Computed values

At the r²SCAN+D3(BJ) level, GaAlIn4P2As4 (space group Cm) shows an effective mass of electrons of 0.06 m_0. According to revTPSS, CuAu-ordered InCuS2 (space group P-4m2) (biaxial ε∥ = -1.5%, (110) plane) has a cell volume per atom of 21 Å3/atom. Measurements on unstrained InCuS2 (I-42d) find a volume of 21.22 Å³/atom (diffraction). At the DFT-HSE06 level, Zr3ScAu4 (space group I4mm) shows a polycrystalline transverse sound velocity of 2.235 km s⁻¹ and a Debye temperature derived from elastic moduli of 274.6 K. At the EAM (force field) level, Ti3Al intermetallic (space group Fmmm) shows a cell volume per atom of 18 Å3/atom. Experiment gives Ti3Al (P63/mmc) a volume of 16.72 Å³/atom (300 K, diffraction). At the DFT-r2SCAN level, rubidium niobium manganese fluoride (Rb2NbMnF6) (space group Fm-3m) shows a frequency of the lowest Γ-point optical mode (negative values denote imaginary frequencies) of 52.66 cm^-1. According to PET-OMat-S (machine-learned potential), lutetium aluminum silicide (LuAl2Si2) (space group P-3m1) (biaxial ε∥ = -1.6%, (0001) plane) has a frequency of the lowest Γ-point optical mode (negative values denote imaginary frequencies) of 147.5 cm^-1. At the DFT-r2SCAN level, BaCaZnBi2 intermetallic (space group Cmc21) shows a mh* (harmonic average over directions) of 0.196 m_0. According to DFT-r2SCAN, HgLi2GeS2Se2 (space group C2) has a total (electronic + ionic) dielectric constant of 11. According to DFT-r2SCAN, In4AlPSb4 (space group I-4m2) has an effective mass of electrons of 0.03 m_0. According to DFT-r2SCAN, titanium tantalum copper germanide (TiTaCu2Ge4) (space group P4mm) has a resistivity ρ at 300 K of 18 uOhm cm. According to vdW-DF-cx, ZrHf3CN3 (space group Pm-3m) (+1.6% (110) biaxial strain, out-of-plane dimension fixed) has an electronic density of states near the Fermi level (within about 0.2 eV) of 0.290 states/eV per atom. According to DFT-PBEsol, beryllium cadmium zinc sulfide (Be3CdZn2S6) (space group P3m1) has a cell volume per atom of 17 Å3/atom. According to r²SCAN+D3(BJ), VSc3O4Br4 (space group Fmm2) (under 1.5 GPa) has a magnetic moment of 0.2 μ_B/atom. At the rVV10 level, Pb2GeO4 (space group P1) shows a formation energy of -1.3 eV/atom. According to DFT-r2SCAN, Ba2O8IBr3 (space group C2) has an effective mass of electrons of 0.73 m_0. According to DFT-r2SCAN, Y2Cs2S3Te (space group P3m1) (-4.5% (0001) biaxial strain, out-of-plane dimension fixed) has an E_strain of 42.27 meV/atom and a mean biaxial stress (tension positive) of -5.245 GPa. According to DFT-PBEsol, TiCu5 intermetallic (space group Cmmm) (fixed TiPt5 cell) (remark: without LO-TO splitting) has a maximum zone-center phonon frequency (no LO-TO splitting) of 177 cm^-1. According to r²SCAN+SOC, B2 MnNi (uniaxial strain ∥ [111]: +4.5%) has a magnetic moment of 2.4 μ_B/atom. According to DFT-PBEsol, potassium calcium bismuth iodide (KCaBiI6) (space group P312) (biaxial ε∥ = -0.8%, (0001) plane) has a cell volume per atom of 45 Å3/atom. At the DFT-r2SCAN level, WNi6In (space group P4/mmm) shows a resistivity ρ at 300 K of 49 uOhm cm. According to DFT-PBEsol, Sn5Pb2Si3 (space group R3m) has a cell volume per atom of 30 Å3/atom. According to HSE06+D3(BJ), Ga2SeS (space group P1) has a computed VBM–CBM gap of 2.1 eV. At the DFT-PBEsol level, In3Ga2P3Sb2 (space group R3m) (+3% uniaxial strain along [1-100]) (remark: without LO-TO splitting) shows a maximum zone-center phonon frequency (no LO-TO splitting) of 340 cm^-1. At the MACE-MPA-0 (machine-learned potential) level, Na2MgSnSe4 (space group I-4) (at 1 GPa) shows a cell volume per atom of 29 Å3/atom.